Simulation summary

At the r2SCAN+rVV10 level, CaHg$_{3}$Se$_{4}$ (calcium mercury selenide) in #215 shows a formation enthalpy of -0.6 eV atom⁻¹.
According to r2SCAN+rVV10, Sr$_{3}$Al$_{2}$P$_{4}$ (strontium aluminum phosphide) in #15 has a density of 3.30 g/cm^3, an energy relative to competing phases of -50 meV per atom and a cohesive energy per atom of 4.26 eV atom⁻¹.
At the r2SCAN+rVV10 level, As$_{3}$In$_{4}$Se in #121 shows a net magnetic moment μ of 0.0 Bohr magnetons per atom.
According to r2SCAN+rVV10, Cu$_{2}$MnTe$_{2}$ (copper manganese telluride) in #13 has a cell volume per atom of 21 Å^3/atom.
At the r2SCAN meta-GGA level, Li$_{2}$Sn intermetallic in #63 shows a formation enthalpy of -0.4 eV atom⁻¹.
At the r2SCANh level, spinel CoGa$_{2}$O$_{4}$ shows a net magnetic moment μ of 0.0 Bohr magnetons per atom.
According to r2SCAN+rVV10, Bi$_{4}$InS$_{2}$Se$_{5}$ in #12 has a net magnetic moment μ of 0.0 Bohr magnetons per atom.
According to r2SCAN meta-GGA, Fe53Ni in R32 has a density of 7.61 g/cm^3, an energy relative to competing phases of 144 meV per atom, a cohesive energy per atom of 4.53 eV atom⁻¹ and a N(E$_{F}$) of 0.50 per eV per atom.
At the r2SCAN+D4 level, beta-O$_{5}$V$_{2}$ shows a cell volume per atom of 11 Å^3/atom. In experiments on O5V2 (Pmmn), the volume is 12.80 Å³/atom (292 K, diffraction).
According to the study of a defect (r2SCAN, against HSE06's band edges), Co on Si's site in Ag2CdSiTeS3 in Cm has an energy of formation of the defect with the Fermi energy at the gap centre, in the growth limit that favours it of 0.74 eV.
According to r2SCAN meta-GGA, NiNb$_{3}$S$_{6}$ (nickel niobium sulfide) in #182 has a shear modulus of 64 GPa and a modulus of elasticity of 155 GPa.
According to r2SCAN+U, Ge$_{8}$Mg$_{7}$O$_{24}$Sn in #146 (NSP calculation) has a density of 5.15 g/cm^3.
At the r2SCAN meta-GGA level, RaF2 in Fm-3m shows a density of 6.72 g/cm^3, an energy relative to competing phases of -824 meV per atom and a cohesive energy per atom of 5.15 eV atom⁻¹. In experiments on it, the density is 6.7 g/cm³ (cubic, 298 K).
According to r2SCAN+rVV10, Sr$_{3}$Ga$_{2}$As$_{4}$ (strontium gallium arsenide) in #15 has an E$_{b}$ (hydrogenic donor) of 19.5 meV, a donor Bohr radius of 21.6 angstrom and an ε$_{static}$ (point-charge screening) of 16.9.
At the r2SCAN+rVV10 level, Cd$_{5}$Se$_{4}$Te in #44 shows a formation enthalpy of -0.7 eV atom⁻¹.
At the r2SCAN+rVV10 level, Zr$_{2}$AuSb$_{3}$ (zirconium gold antimonide) in #115 shows a shear modulus of 24 GPa and a modulus of elasticity of 66 GPa.
At the r2SCAN meta-GGA level, the (121) surface of ScAu4 in I4/m shows a WF of 4.7 eV.
At the r2SCAN+U level, ZnMn$_{23}$F$_{48}$ (zinc manganese fluoride) in #1 shows a density of 4.02 g/cm^3 and an energy relative to competing phases of 0 meV per atom.
At the r2SCAN meta-GGA level, CuAu-ordered AgInSe$_{2}$ shows a formation enthalpy of -0.5 eV atom⁻¹. When AgInSe2 (I-42d) is measured, the formation enthalpy is -241.8 kJ/mol.
According to the study of a defect (r2SCAN, against HSE06's band edges), a Cl interstitial defect in Ag$_{2}$GeO$_{3}$ in #19 has an energy of formation of the defect with the Fermi energy at the gap centre, in the growth limit that favours it of 2.11 eV.
According to HSE06 hybrid DFT, Dy$_{2}$Mo$_{3}$O$_{12}$ (dysprosium molybdenum oxide) in #113 (remark: 4f moments left out) has a net magnetic moment μ of 0.0 Bohr magnetons per atom.
At the r2SCAN meta-GGA level, Sr2CdZnS4 in I-42m shows a separation between the STH level and the top of the valence band of 1.14 eV and a hole self-trapping energy of 0.29 eV.
According to r2SCAN meta-GGA, I$_{2}$O$_{8}$Pr$_{2}$Ti$_{3}$ in #60 has a density of 5.21 g/cm^3 and an energy relative to competing phases of 85 meV per atom.
At the r2SCAN meta-GGA level, HfZr$_{3}$N$_{2}$ (hafnium zirconium nitride) in #164 shows a formation enthalpy of -1.3 eV atom⁻¹.